formula	space group	method	result	observed
dimolybdenum trioxide	#167	Boltzmann equation in r2SCAN	r2SCAN BTE coherent share of κ$_{lat}$ at 300 K 0.49 %; ⟨Γ/ω⟩ (phonon BTE, r2SCAN, 300 K) 0.47 %	-
Ca$_3$CdO$_4$	#65	Boltzmann equation in r2SCAN+rVV10	r2SCAN BTE coherent share of κ$_{lat}$ at 300 K 3.72 %; r2SCAN Boltzmann-transport lattice thermal conductivity anisotropy (highest/lowest direction) at 300 K 1.29; κ$_{lat}$ along the lowest-conductivity axis (T = 300 K, BTE, r²SCAN) 9.78 W/mK; ⟨Γ/ω⟩ (phonon BTE, r2SCAN, 300 K) 1.85 %; isotropic average of the lattice thermal conductivity tensor at 300 K (Boltzmann transport, r2SCAN meta-GGA) 11.12 W/mK	-
ordered MgSn$_{0.5}$Ge$_{0.5}$As$_2$	#82	Boltzmann equation in r2SCAN	r2SCAN BTE coherent share of κ$_{lat}$ at 300 K 1.00 %; r2SCAN Boltzmann-transport lattice thermal conductivity anisotropy (highest/lowest direction) at 300 K 1.05; κ$_{lat}$ along the lowest-conductivity axis (T = 300 K, BTE, r²SCAN) 13.27 W/mK; ⟨Γ/ω⟩ (phonon BTE, r2SCAN, 300 K) 0.70 %; isotropic average of the lattice thermal conductivity tensor at 300 K (Boltzmann transport, r2SCAN meta-GGA) 13.50 W/mK	-
Ag$_2$GeMgSe$_4$	#82	Boltzmann equation in r2SCAN+rVV10	r2SCAN BTE coherent share of κ$_{lat}$ at 300 K 35.33 %; r2SCAN Boltzmann-transport lattice thermal conductivity anisotropy (highest/lowest direction) at 300 K 1.09; κ$_{lat}$ along the lowest-conductivity axis (T = 300 K, BTE, r²SCAN) 0.39 W/mK; ⟨Γ/ω⟩ (phonon BTE, r2SCAN, 300 K) 7.79 %; isotropic average of the lattice thermal conductivity tensor at 300 K (Boltzmann transport, r2SCAN meta-GGA) 0.42 W/mK	-
AgCu$_2$Se$_4$Ta	#111	Boltzmann equation in r2SCAN+rVV10	r2SCAN BTE coherent share of κ$_{lat}$ at 300 K 1.00 %; r2SCAN Boltzmann-transport lattice thermal conductivity anisotropy (highest/lowest direction) at 300 K 1.52; κ$_{lat}$ along the lowest-conductivity axis (T = 300 K, BTE, r²SCAN) 2.99 W/mK; ⟨Γ/ω⟩ (phonon BTE, r2SCAN, 300 K) 1.80 %; average lattice thermal conductivity at 300 K (r2SCAN+rVV10) 4.03 W/mK	-
ilmenite-type lithium metaarsenate	-	Boltzmann equation in r2SCAN	r2SCAN BTE coherent share of κ$_{lat}$ at 300 K 1.95 %; r2SCAN Boltzmann-transport lattice thermal conductivity anisotropy (highest/lowest direction) at 300 K 3.91; κ$_{lat}$ along the lowest-conductivity axis (T = 300 K, BTE, r²SCAN) 7.30 W/mK; ⟨Γ/ω⟩ (phonon BTE, r2SCAN, 300 K) 1.50 %; r2SCAN direction-averaged lattice thermal conductivity κ$_L$ at 300 K 21.47 W/mK	-
BiKO$_2$	#15	Boltzmann equation in r2SCAN	r2SCAN BTE coherent share of κ$_{lat}$ at 300 K 7.74 %; r2SCAN Boltzmann-transport lattice thermal conductivity anisotropy (highest/lowest direction) at 300 K 3.12; κ$_{lat}$ along the lowest-conductivity axis (T = 300 K, BTE, r²SCAN) 1.24 W/mK; ⟨Γ/ω⟩ (phonon BTE, r2SCAN, 300 K) 4.17 %; isotropic average of the lattice thermal conductivity tensor at 300 K (Boltzmann transport, r2SCAN meta-GGA) 2.36 W/mK; direction-averaged κ$_L$ (r2SCAN, 300 K, 20 nm grains) 1.18 W/mK	-
S$_2$Sc$_2$Te	#71	Boltzmann equation in r2SCAN	r2SCAN BTE coherent share of κ$_{lat}$ at 300 K 2.37 %; r2SCAN Boltzmann-transport lattice thermal conductivity anisotropy (highest/lowest direction) at 300 K 1.52; κ$_{lat}$ along the lowest-conductivity axis (T = 300 K, BTE, r²SCAN) 4.93 W/mK; ⟨Γ/ω⟩ (phonon BTE, r2SCAN, 300 K) 2.95 %; isotropic average of the lattice thermal conductivity tensor at 300 K (Boltzmann transport, r2SCAN meta-GGA) 6.60 W/mK; direction-averaged κ$_L$ (r2SCAN, 300 K, 50 nm grains) 3.5 W/mK	-
Lu3InS6	Cmc21	Boltzmann equation in r2SCAN+rVV10	r2SCAN BTE coherent share of κ$_{lat}$ at 300 K 7.54 %; κ$_L$,max/κ$_L$,min (r2SCAN+vdW, 300 K) 1.54; smallest principal value of the lattice thermal conductivity tensor at 300 K from r²SCAN with van der Waals interactions 2.20 W/mK; mean relative phonon linewidth at 300 K (dispersion-corrected r2SCAN) 1.8 %; isotropic average of the lattice thermal conductivity tensor at 300 K (Boltzmann transport, r2SCAN meta-GGA) 2.78 W/mK	-
CrSe$_4$TiV	#8	Boltzmann equation in r2SCAN	r2SCAN BTE coherent share of κ$_{lat}$ at 300 K 1.84 %; ⟨Γ/ω⟩ (phonon BTE, r2SCAN, 300 K) 0.90 %	-
gamma-lead tetragermanate	-	Boltzmann equation in r2SCAN	r2SCAN BTE coherent share of κ$_{lat}$ at 300 K 11.00 %; r2SCAN Boltzmann-transport lattice thermal conductivity anisotropy (highest/lowest direction) at 300 K 2.00; κ$_{lat}$ along the lowest-conductivity axis (T = 300 K, BTE, r²SCAN) 2.44 W/mK; mode-averaged phonon linewidth normalized by frequency at 300 K with the r2SCAN meta-GGA 1.9 %; r2SCAN direction-averaged lattice thermal conductivity κ$_L$ at 300 K 3.42 W/mK	-
double perovskite barium indium niobate	-	Boltzmann equation in r2SCAN	r2SCAN BTE coherent share of κ$_{lat}$ at 300 K 7.21 %; r2SCAN Boltzmann-transport lattice thermal conductivity anisotropy (highest/lowest direction) at 300 K 1.00; lowest directional κ$_L$ at 300 K (r2SCAN) 5.65 W/mK; ⟨Γ/ω⟩ (phonon BTE, r2SCAN, 300 K) 2.47 %; isotropic average of the lattice thermal conductivity tensor at 300 K (Boltzmann transport, r2SCAN meta-GGA) 5.65 W/mK	-
Gd$_6$O$_{12}$W	#148	Boltzmann equation in r2SCAN	r2SCAN BTE coherent share of κ$_{lat}$ at 300 K 11.00 %; mode-averaged phonon linewidth normalized by frequency at 300 K with the r2SCAN meta-GGA 2.6 %	-
ordered Cd$_{0.25}$Zn$_{0.75}$S	#215	Boltzmann equation in r2SCAN+rVV10	r2SCAN BTE coherent share of κ$_{lat}$ at 300 K 1.10 %; r2SCAN Boltzmann-transport lattice thermal conductivity anisotropy (highest/lowest direction) at 300 K 1.00; κ$_{lat}$ along the lowest-conductivity axis (T = 300 K, BTE, r²SCAN) 14.66 W/mK; ⟨Γ/ω⟩ (phonon BTE, r2SCAN, 300 K) 1.31 %; isotropic average of the lattice thermal conductivity tensor at 300 K (Boltzmann transport, r2SCAN meta-GGA) 14.66 W/mK	-
triclinic CaGe$_2$O$_5$	-	Boltzmann equation in r2SCAN	r2SCAN BTE coherent share of κ$_{lat}$ at 300 K 6.93 %; r2SCAN Boltzmann-transport lattice thermal conductivity anisotropy (highest/lowest direction) at 300 K 1.41; lowest directional κ$_L$ at 300 K (r2SCAN) 6.40 W/mK; ⟨Γ/ω⟩ (phonon BTE, r2SCAN, 300 K) 1.69 %; isotropic average of the lattice thermal conductivity tensor at 300 K (Boltzmann transport, r2SCAN meta-GGA) 7.56 W/mK	-
Cd3BeTe4	P-43m	Boltzmann equation in r2SCAN	r2SCAN BTE coherent share of κ$_{lat}$ at 300 K 1.99 %; r2SCAN Boltzmann-transport lattice thermal conductivity anisotropy (highest/lowest direction) at 300 K 1.00; lowest directional κ$_L$ at 300 K (r2SCAN) 4.71 W/mK; ⟨Γ/ω⟩ (phonon BTE, r2SCAN, 300 K) 1.20 %; isotropic average of the lattice thermal conductivity tensor at 300 K (Boltzmann transport, r2SCAN meta-GGA) 4.71 W/mK	-
AgGaTe$_3$Zn	#8	Boltzmann equation in r2SCAN+rVV10	r2SCAN BTE coherent share of κ$_{lat}$ at 300 K 2.15 %; κ$_L$,max/κ$_L$,min (r2SCAN+vdW, 300 K) 1.36; smallest principal value of the lattice thermal conductivity tensor at 300 K from r²SCAN with van der Waals interactions 2.55 W/mK; mean relative phonon linewidth at 300 K (dispersion-corrected r2SCAN) 2.2 %; isotropic average of the lattice thermal conductivity tensor at 300 K (Boltzmann transport, r2SCAN meta-GGA) 2.94 W/mK	-
lead(II) zirconate	#148	Boltzmann equation in r2SCAN+rVV10	r2SCAN BTE coherent share of κ$_{lat}$ at 300 K 5.72 %; r2SCAN Boltzmann-transport lattice thermal conductivity anisotropy (highest/lowest direction) at 300 K 4.43; κ$_{lat}$ along the lowest-conductivity axis (T = 300 K, BTE, r²SCAN) 1.47 W/mK; ⟨Γ/ω⟩ (phonon BTE, r2SCAN, 300 K) 2.50 %; isotropic average of the lattice thermal conductivity tensor at 300 K (Boltzmann transport, r2SCAN meta-GGA) 4.83 W/mK	PbZrO3 (Pbam): thermal conductivity 0.0136 W/(cm K) (ceramic, 345.2 K, 74.5% dense, measured in vacuum)
La$_2$OSe$_2$	#14	Boltzmann equation in r2SCAN+rVV10	r2SCAN BTE coherent share of κ$_{lat}$ at 300 K 8.77 %; r2SCAN Boltzmann-transport lattice thermal conductivity anisotropy (highest/lowest direction) at 300 K 1.38; κ$_{lat}$ along the lowest-conductivity axis (T = 300 K, BTE, r²SCAN) 2.10 W/mK; ⟨Γ/ω⟩ (phonon BTE, r2SCAN, 300 K) 1.81 %; average lattice thermal conductivity at 300 K (r2SCAN+rVV10) 2.57 W/mK	-
ferroelectric LiTaO3	R3c	Boltzmann equation in r2SCAN	r2SCAN BTE coherent share of κ$_{lat}$ at 300 K 6.28 %; r2SCAN Boltzmann-transport lattice thermal conductivity anisotropy (highest/lowest direction) at 300 K 1.40; κ$_{lat}$ along the lowest-conductivity axis (T = 300 K, BTE, r²SCAN) 5.92 W/mK; ⟨Γ/ω⟩ (phonon BTE, r2SCAN, 300 K) 2.59 %; r2SCAN direction-averaged lattice thermal conductivity κ$_L$ at 300 K 6.71 W/mK	thermal conductivity 4.04 W/(m K) (single crystal, manufacturer's value)
calcium magnesium nitride	#164	Boltzmann equation in r2SCAN	r2SCAN BTE coherent share of κ$_{lat}$ at 300 K 2.06 %; lattice thermal conductivity anisotropy κ$_{max}$/κ$_{min}$ at 300 K (r2SCAN) 1.27; lowest directional κ$_L$ at 300 K (r2SCAN) 12.8 W/mK; mode-averaged phonon linewidth normalized by frequency at 300 K with the r2SCAN meta-GGA 1.6 %; isotropic average of the lattice thermal conductivity tensor at 300 K (Boltzmann transport, r2SCAN meta-GGA) 15.14 W/mK	-
ordered Mg$_{0.4}$Cd$_{0.2}$Zn$_{0.4}$Se	#44	Boltzmann equation in r2SCAN+rVV10	r2SCAN BTE coherent share of κ$_{lat}$ at 300 K 2.17 %; r2SCAN Boltzmann-transport lattice thermal conductivity anisotropy (highest/lowest direction) at 300 K 1.63; smallest principal value of the lattice thermal conductivity tensor at 300 K from r²SCAN with van der Waals interactions 4.89 W/mK; ⟨Γ/ω⟩ (phonon BTE, r2SCAN, 300 K) 1.15 %; isotropic average of the lattice thermal conductivity tensor at 300 K (Boltzmann transport, r2SCAN meta-GGA) 6.47 W/mK	-
GeO$_6$TeZn	#149	Boltzmann equation in r2SCAN	r2SCAN BTE coherent share of κ$_{lat}$ at 300 K 3.20 %; r2SCAN Boltzmann-transport lattice thermal conductivity anisotropy (highest/lowest direction) at 300 K 1.62; κ$_{lat}$ along the lowest-conductivity axis (T = 300 K, BTE, r²SCAN) 5.52 W/mK; ⟨Γ/ω⟩ (phonon BTE, r2SCAN, 300 K) 1.61 %; r2SCAN direction-averaged lattice thermal conductivity κ$_L$ at 300 K 7.8 W/mK	-
cubic zirconium oxide sulfide	-	Boltzmann equation in r2SCAN+rVV10	r2SCAN BTE coherent share of κ$_{lat}$ at 300 K 1.80 %; r2SCAN Boltzmann-transport lattice thermal conductivity anisotropy (highest/lowest direction) at 300 K 1.00; κ$_{lat}$ along the lowest-conductivity axis (T = 300 K, BTE, r²SCAN) 9.58 W/mK; ⟨Γ/ω⟩ (phonon BTE, r2SCAN, 300 K) 0.72 %; average lattice thermal conductivity at 300 K (r2SCAN+rVV10) 9.58 W/mK	-
In$_2$O$_{49}$P$_{12}$Si$_2$Ti$_6$	#148	Boltzmann equation in r2SCAN	r2SCAN BTE coherent share of κ$_{lat}$ at 300 K 52.32 %; mode-averaged phonon linewidth normalized by frequency at 300 K with the r2SCAN meta-GGA 3.6 %	-
BiSe$_3$Y	#160	Boltzmann equation in r2SCAN+rVV10	r2SCAN BTE coherent share of κ$_{lat}$ at 300 K 2.30 %; κ$_{lat}$ along the lowest-conductivity axis (T = 300 K, BTE, r²SCAN) 1.25 W/mK; ⟨Γ/ω⟩ (phonon BTE, r2SCAN, 300 K) 1.75 %	-
Cu2ZnSiS4	Pmn21	Boltzmann equation in r2SCAN	r2SCAN BTE coherent share of κ$_{lat}$ at 300 K 2.00 %; r2SCAN Boltzmann-transport lattice thermal conductivity anisotropy (highest/lowest direction) at 300 K 1.28; κ$_{lat}$ along the lowest-conductivity axis (T = 300 K, BTE, r²SCAN) 6.54 W/mK; ⟨Γ/ω⟩ (phonon BTE, r2SCAN, 300 K) 2.30 %; isotropic average of the lattice thermal conductivity tensor at 300 K (Boltzmann transport, r2SCAN meta-GGA) 7.55 W/mK	-
C$_2$Nd$_2$S	#15	Boltzmann equation in r2SCAN	r2SCAN BTE coherent share of κ$_{lat}$ at 300 K 1.85 %; ⟨Γ/ω⟩ (phonon BTE, r2SCAN, 300 K) 2.19 %	-
LaCuSe2	P21/c	Boltzmann equation in r2SCAN	r2SCAN BTE coherent share of κ$_{lat}$ at 300 K 17.42 %; r2SCAN Boltzmann-transport lattice thermal conductivity anisotropy (highest/lowest direction) at 300 K 1.21; κ$_{lat}$ along the lowest-conductivity axis (T = 300 K, BTE, r²SCAN) 1.16 W/mK; ⟨Γ/ω⟩ (phonon BTE, r2SCAN, 300 K) 5.73 %; isotropic average of the lattice thermal conductivity tensor at 300 K (Boltzmann transport, r2SCAN meta-GGA) 1.26 W/mK; direction-averaged κ$_L$ (r2SCAN, 300 K, 20 nm grains) 0.705 W/mK	-
ordered Mg$_{0.5}$Hg$_{0.25}$Cd$_{0.25}$S	#121	Boltzmann equation in r2SCAN	r2SCAN BTE coherent share of κ$_{lat}$ at 300 K 3.47 %; r2SCAN Boltzmann-transport lattice thermal conductivity anisotropy (highest/lowest direction) at 300 K 2.27; κ$_{lat}$ along the lowest-conductivity axis (T = 300 K, BTE, r²SCAN) 2.06 W/mK; ⟨Γ/ω⟩ (phonon BTE, r2SCAN, 300 K) 2.28 %; isotropic average of the lattice thermal conductivity tensor at 300 K (Boltzmann transport, r2SCAN meta-GGA) 3.80 W/mK	-
chalcopyrite copper gallium ditelluride	-	Boltzmann equation in r2SCAN	r2SCAN BTE coherent share of κ$_{lat}$ at 300 K 1.25 %; lattice thermal conductivity anisotropy κ$_{max}$/κ$_{min}$ at 300 K (r2SCAN) 1; lowest directional κ$_L$ at 300 K (r2SCAN) 11.74 W/mK; mode-averaged phonon linewidth normalized by frequency at 300 K with the r2SCAN meta-GGA 1.0 %; isotropic average of the lattice thermal conductivity tensor at 300 K (Boltzmann transport, r2SCAN meta-GGA) 11.75 W/mK	thermal conductivity 5.5 W/(m K) (polycrystal, 97% dense, 300 K, absolute steady-state method)
chalcopyrite silver selenogallate	-	Boltzmann equation in r2SCAN+rVV10	r2SCAN BTE coherent share of κ$_{lat}$ at 300 K 20.03 %; r2SCAN Boltzmann-transport lattice thermal conductivity anisotropy (highest/lowest direction) at 300 K 1.14; κ$_{lat}$ along the lowest-conductivity axis (T = 300 K, BTE, r²SCAN) 0.61 W/mK; ⟨Γ/ω⟩ (phonon BTE, r2SCAN, 300 K) 5.53 %; isotropic average of the lattice thermal conductivity tensor at 300 K (Boltzmann transport, r2SCAN meta-GGA) 0.67 W/mK	thermal conductivity 0.011 W/(cm K) (chalcopyrite, single crystal)